Calculated properties

1. TaTe4 (P4/mcc): r2SCAN+rVV10 mean atomic volume 29.4 A^3/atom [measured: TaTe4 (P4cc): volume = 28.89 Å³/atom (diffraction)]
2. scandium niobium carbide Sc4Nb2C5 (No. 164): r2SCAN mean atomic volume 13.2 A^3/atom
3. aluminum vanadium oxide Al2V4O9 (No. 165): HSE06 mean atomic volume 9.5 A^3/atom
4. barium calcium oxide BaCaO2 (No. 166): r2SCAN mean atomic volume 17.3 A^3/atom
5. strontium magnesium phosphide SrMg5P4 (No. 164): HSE06 mean atomic volume 21.2 A^3/atom
6. Ni25RhPd5AuGe30BAs (No. 6): r2SCAN mean atomic volume 13.8 A^3/atom
7. Gd2MgO2Se2 (No. 166): r2SCAN mean atomic volume 18.7 A^3/atom
8. Li2ZnGeSe2S2 (Pc): r2SCAN+rVV10 mean atomic volume 21.4 A^3/atom
9. HfGeS (No. 129): r2SCAN+rVV10 mean atomic volume 17.2 A^3/atom [measured: volume = 17.25 Å³/atom (diffraction)]
10. rubidium gallium sulfide RbGaS2 (No. 15): r2SCAN mean atomic volume 26.5 A^3/atom [measured: volume = 26.01 Å³/atom (293 K, diffraction)]
11. thallium tantalum niobium oxide TlTaNb12O33 (No. 47): r2SCAN mean atomic volume 15.3 A^3/atom
12. lutetium oxide Lu8O11 (No. 9): r2SCAN mean atomic volume 14.7 A^3/atom